Calculated properties

orthorhombic C1 Hf3 N5 Zr3 (No. 25), neutral Hf antisite on the Zr site (site 3 of 3), relative to the pure elements, supercell of 24 atoms | SevenNet-0 (machine-learned potential) | formation energy -0.20 eV
monoclinic Ge2 S3 Se5 Sn2 (No. 6), sheet, 2 layers thick | r2SCAN+D3(BJ) (remark: doubtful) | ionization potential 6.36 eV
LiInW2O8 (C2/c), neutral W vacancy, 48-atom cell | HSE06 | calculated widest gap near the Fermi level 3.637 eV | calculated gap between filled and empty levels 3.637 eV
trigonal calcium palladium antimonide Ca2Pd9Sb4 (No. 164), neutral native Pd interstitial, 45-atom simulation cell | r2SCAN | density of states within about 0.4 eV of the Fermi level 0.456 states/eV per atom
orthorhombic Ti-Ta-Pt-Al compound Ti3TaPt2Al6 (No. 44), neutral Al monovacancy (site 2 of 6), relative to the pure elements, supercell of 24 atoms | MACE-MPA-0 (machine-learned potential) | formation energy 1.97 eV
Mg15Co (P-6m2), Li substituting for Mg (site 5 of 5), 1 in 45 | AM05 (remark: doubtful: it includes the strain energy of another functional's geometry) | substitution energy 0.08 eV
monoclinic Pd-Au-Al compound Pd5AuAl6 (No. 10), substitutional In on the Pd site (site 2 of 3), 1 out of 20 | r2SCAN | density of states within about 0.4 eV of the Fermi level 0.240 states/eV per atom
rhombohedral Ca-Rh-Ag compound Ca4RhAg3 (No. 166), neutral Ca monovacancy (next to 5 Ag, 6 Ca and 3 Rh), 32-atom simulation cell | r2SCAN | mean outward shift of the defect site's first shell of neighbours -0.332 Å | largest shift of a host atom 3.138 Å
monoclinic Mg-Zn-Ga compound Mg3Zn8Ga (No. 8), neutral interstitial B, 36-atom simulation cell | PBEsol | largest shift of a host atom 0.626 Å
Na2Nb2Se3S (P3m1), (11-20) surface, 8.7 Å film | r2SCAN | electron affinity 4.02 eV
cubic Pt-Cu-Al compound PtCuAl (No. 216), (110)-oriented surface, thickness t = 10.2 Å | vdW-DF3-opt1 | work function 4.72 eV
triclinic B1 H3 Na1 (No. 2), neutral native B interstitial, 60-atom simulation cell | r2SCAN+D3(BJ)-ATM | net spin moment of the cell 1 μB | largest spin moment on one atom 0.075 μB
monoclinic Ca-Pd-Au compound Ca2Pd2Au3 (No. 12), (001)-oriented surface, thickness t = 12.8 Å | SevenNet-l3i5 (machine-learned potential) | surface energy 0.74 J/m²
CaF2 (Pnma), Er substituting for Ca, 1 in 8 | RS-DDH (remark: doubtful) | calculated widest gap near the Fermi level 4.388 eV [experiment: undoped CaF2 (Fm-3m): band gap = 12.5 eV]
monoclinic ordered Ba0.75Ca0.25Te (No. 13) | WC (remark: doubtful: it includes the strain energy of another functional's geometry) | formation energy -1.72 eV per atom
tetragonal Sr-Pt-Ni-Ga compound SrPtNiGa2 (No. 129), neutral native Sr interstitial, relative to the pure elements, supercell of 30 atoms | PET-OMat-S (machine-learned potential) | formation energy 3.11 eV
CaMnOS (Cmc21) | PET-OMat-S (machine-learned potential) (remark: not the ground state) | lowest optical phonon at the zone centre (negative if imaginary) 80.64 cm⁻¹
chalcopyrite CuAlTe2, substitutional Hf on the Al site, 10% Hf substitution | HSE06 | lattice constant a 6.074 Å | lattice constant c 12.14 Å | mean distance from the doped site to its 4 nearest neighbours 2.778 Å | change in volume per atom 1.185 %
orthorhombic Sr-Ag-In-Ga compound SrAg2InGa (No. 44), (010)-oriented surface, thickness t = 4.5 Å | r2SCAN+SOC | density of states within about 0.2 eV of the Fermi level 0.539 states/eV per atom
CoCu3Al6 (P3m1), (11-20) surface, 4.1 Å film | PBEsol | work function 4.62 eV
monoclinic vanadium platinum selenide VPtSe4 (No. 12), sheet, 2 layers thick | BEEF-vdW | ionization potential 5.23 eV
orthorhombic Nb-Ir compound Nb8Ir (No. 69), neutral Nb antisite on the Ir site, 36-atom supercell, Nb-rich conditions | r2SCAN | formation energy -0.18 eV
CaNiAl, (010) film, about 8 Å thick (on the ordered crystal's own axes), with Co for the outermost Ni | PBEsol | mean distance to the nearest neighbour 2.535 Å | height between the outermost atoms 6.477 Å | distance from a replaced site to the nearest atom of the rest of the film 2.308 Å
tetragonal gallium telluride Ga2Te5 (No. 87) | r2SCAN | lattice constant a 8.146 Å | lattice constant c 6.915 Å [experiment: a = 7.913, c = 6.848 Å (X-ray diffraction)]
rhombohedral S2 Sb2 Te1 (No. 160), substitutional Bi on the Sb site (next to 3 S and 3 Te), 1 out of 14 | r2SCAN+D3(BJ) (remark: doubtful: the cells may differ in a second way, such as a distortion that only some of them made, so their differences needn't come from the stated change) | lattice constant a 4.118 Å | lattice constant c 28.75 Å | mean distance from the doped site to its 6 nearest neighbours 2.977 Å | change in volume per atom 5.154 %
trigonal Cd3 Hg3 S4 Se2 (No. 156), substitutional P on the Se site (next to 4 Cd), 1 out of 6 | r2SCAN | substitution energy 2.25 eV
trigonal Hg1 S1 Te3 Zn3 (No. 156), neutral Zn antisite on the Te site (next to 4 Zn), relative to the pure elements, supercell of 32 atoms | PBEsol (remark: doubtful) | formation energy 3.06 eV
Sc5Si3 (P63/mcm) | HSEsol | density of states within about 0.4 eV of the Fermi level 0.427 states/eV per atom
orthorhombic ordered CdSe0.125Te0.875 (No. 25) | PBEsol (remark: doubtful) | refractive index at 589 nm 3.457 | refractive index at 193 nm 1.260 | extinction coefficient at 193 nm 2.239
monoclinic sodium copper zirconium sulfide Na2Cu2ZrS4 (No. 12), (010)-oriented surface, thickness t = 5.5 Å | HSE06 | electron affinity 2.94 eV
orthorhombic Ti-Cu compound TiCu2 (No. 63), (100)-oriented surface, thickness t = 15.7 Å | r2SCAN | mean distance to the nearest neighbour 2.558 Å | distance between the film's outermost nuclei 14.69 Å | shortest distance between two atoms 2.545 Å
Ta6Fe7 (R-3m) | PBEsol | density of states within about 0.4 eV of the Fermi level 1.070 states/eV per atom | spin polarisation near the Fermi level -9.15 % | largest spin moment on one atom 1.328 μB